Simulation summary

Within GGA-PBEsol, TiHfPb2O6 (P4mm) is found to have a volume per atom of 13.3 Å^3/atom. hexagonal H2CdO2 (under uniaxial strain of -1% in the [0001] direction) was studied in r2SCAN+D3(BJ)-ATM, where its strain-induced change in total energy equals 0.156 meV/atom and its uniaxial normal stress (compression negative) equals -0.521 GPa. AlBN2 (P3m1) (-3.6% (0001) biaxial strain) was studied in SevenNet-l3i5 (machine-learned potential), where its strain-induced change in total energy equals 38.47 meV/atom and its half-trace of the in-plane stress tensor (compression negative) equals -21.75 GPa. A 2D sheet of CoCl2 (biaxial strain ε_∥ = +2.4%) was studied in MACE-MPA-0 (machine-learned potential), where its strain-induced change in total energy equals 7.055 meV/atom and its avg. in-plane σ_2D (tension > 0) equals 1.269 N/m. Zn6S2Se3Te (Cm) (-3.6% [010] uniaxial strain, lateral dimensions fixed) was studied in GGA-PBEsol, where its mean distance to the closest neighbouring atom equals 2.363 angstrom, its minimum first-shell distance around S equals 2.300 angstrom and its maximum first-shell bond length around sulfur equals 2.321 angstrom. face-centered cubic Ag was studied in GGA-PBEsol (remark: doubtful), where its elastic constant C11 equals 144.5 GPa, its Poisson's ratio (Voigt–Reuss–Hill average) equals 0.369 and its polycrystalline longitudinal sound velocity equals 3.929 km s⁻¹. Measurements on it find a C11 of 119 GPa (single crystal), a Poisson's ratio of 0.38 (fcc) and a longitudinal speed of sound of 3700 m/s, or 3.7 km/s (298 K, approximate typical value). Within vdW-DF-C09, B1 ZnO is found to have a volume per atom of 9.6 Å^3/atom. As measured, ZnO (P63mc) has a volume of 11.90 Å³/atom (298 K, diffraction). Within HSEsol, ordered Hf0.75Ti0.25S2 (P-4m2) is found to have a calculated band-gap energy of 1.17 eV. Within GGA-PBE, CSiO4 (Cmmm) (remark: doubtful: it relaxed to a cell whose proportions differ from the given one's by over 8%) is found to have a volume per atom of 8.5 Å^3/atom. ordered WSe0.5Te1.5 (P3m1) (P3m1 configuration, 7% heteroatomic pairs) was studied in HSE06@PBE, where its calculated band-gap energy equals 1.13 eV. VTa3Ti4C8 (C2/m) was studied in DFT-LDA (remark: doubtful: the average over energy may be far from the value at the Fermi level itself, and can even change the other way), where its electronic density of states near the Fermi level (within about 0.4 eV) equals 0.345 states/eV per atom. Within DFT-LDA, ordered Zn0.5Hg0.5Te (P3m1) (in the CdHgTe2 lattice) is found to have a K_0 of 29 GPa. Al2In4As3Sb3 (P3m1) was studied in GGA-PBEsol (remark: doubtful), where its elastic constant C44 equals 22.74 GPa, its Poisson's ratio (Voigt–Reuss–Hill average) equals 0.341, its theoretical Vickers hardness (H_v, empirical model) equals 2.803 GPa, its polycrystalline longitudinal sound velocity equals 3.862 km s⁻¹, its polycrystalline transverse sound velocity equals 1.897 km s⁻¹ and its Debye characteristic temperature from elastic data equals 205.0 K. Within GGA-PBE, wurtzite AlN (P63mc) (+0.5% (10-10) biaxial strain) is found to have a c-axis length of 5.042 angstrom, a ρ_calc of 3.179 g/cm³, a mean distance to the closest neighbouring atom of 1.904 angstrom, a minimum first-shell distance around Al of 1.904 angstrom, a maximum first-shell bond length around aluminum of 1.920 angstrom and a relative change in the (10-10) interplanar spacing of -0.297 %. Measurements on unstrained AlN (wurtzite, P63mc) find a = 3.111, c = 4.978 Å (bulk macrocrystals) and a density of 3.26 g/cm³ (300 K). Within GGA-PBEsol, WHfN2 (P-6m2) is found to have a lowest ω_opt(Γ) (< 0 if imaginary) of 101.0 cm⁻¹. Ag7InS4 (C2/m) was studied in GGA-PBEsol, where its ρ_calc equals 5.928 g/cm³, its mean distance to the closest neighbouring atom equals 2.391 angstrom, its unit-cell parameter a equals 8.913 angstrom, its b equals 6.282 angstrom, its c-axis length equals 10.74 angstrom and its β angle of the conventional unit cell equals 111.6 deg. zinc-blende AlP (-1% (110) biaxial strain) was studied in MACE-MPA-0 (machine-learned potential), where its strain-induced change in total energy equals 2.378 meV/atom and its half-trace of the in-plane stress tensor (compression negative) equals -1.847 GPa. AsTe (Fm-3m) was studied in MS2 (remark: doubtful), where its electronic density of states near the Fermi level (within about 0.2 eV) equals 0.566 states/eV per atom and its average Fermi velocity equals 14.41 10⁵ m/s. Within HSE06@PBE, Ge2BiSbS5 (Cm) (-1.5% uniaxial strain along [001]) is found to have a calculated band-gap energy of 0.61 eV. TaWSeTe3 (P3m1) was studied in rev-vdW-DF2, where its ΔH_f equals -0.26 eV/atom. Within DFT-LDA, AlGa2P3 (P3m1) is found to have a volume per atom of 20.1 Å^3/atom. Al2In4As5Sb (Cm) was studied in GGA-PBEsol, where its volume per atom equals 27.3 Å^3/atom. CoNi3Fe3Mn (Pmm2) (under 9 GPa) was studied in r²SCAN, where its calculated band-gap energy equals 0.00 eV. Within PBEsol+U, rutile TiO2 (P42/mnm) (remark: doubtful: it includes the strain energy of another functional's geometry) is found to have an energy per atom referenced to the P3121 structure of -151.5 meV/atom. Within r²SCAN, FeRbAs3O9 (P-6c2) is found to have a total magnetic moment per atom of 0.00 Bohr magnetons per atom. Within PBE+D3(BJ), CdI2-type HfS2 (+3.38% [1-100]/[0001] shear strain) (remark: without LO-TO splitting) is found to have a top zone-centre optical mode of 334 cm⁻¹. In the lab, unstrained HfS2 (1T, P-3m1) shows a highest zone-centre phonon of 340.2 cm⁻¹ (300 K, Raman scattering). trigonal Te (under uniaxial strain of -0.8% in the [11-20] direction) was studied in GGA-PBEsol, where its volume per atom equals 31.6 Å^3/atom. In the lab, unstrained Te (P3221) shows a volume of 33.77 Å³/atom (diffraction). Within GGA-PBE, CoCaOS (Pmmm) is found to have an electronic density of states near the Fermi level (within about 0.2 eV) of 0.697 states/eV per atom, an average Fermi velocity of 3.156 10⁵ m/s, a spin polarisation in the vicinity of the Fermi level of -74.98 % and a maximum site-projected spin moment of 1.734 μB. In the lab, CoCaOS (P63mc) shows an ordered moment of 2.72 μB (for Co, 8 K, neutron powder diffraction). TaZrCN (R3m) was studied in GGA-PBEsol, where its basal-plane ρλ equals 8.031 10⁻¹⁶ Ω m² and its (ρλ)_c equals 12.84 10⁻¹⁶ Ω m². Within PW91, wurtzite GaN (P63mc) (remark: without LO-TO splitting) is found to have a top zone-centre optical mode of 656 cm⁻¹. In experiments on it, the highest zone-centre phonon is 692 cm⁻¹ (300 K, inelastic x-ray scattering). InScYN3 (P3m1) (-1.6% (11-20) biaxial strain) was studied in GGA-PBEsol, where its unit-cell parameter a equals 3.286 angstrom, its c-axis length equals 7.807 angstrom, its ρ_calc equals 6.530 g/cm³, its mean distance to the closest neighbouring atom equals 2.266 angstrom, its minimum first-shell distance around In equals 2.282 angstrom and its maximum first-shell bond length around indium equals 2.350 angstrom. Within GGA-PBEsol, NiMnFe2B4 (Pm) is found to have a volume per atom of 7.8 Å^3/atom.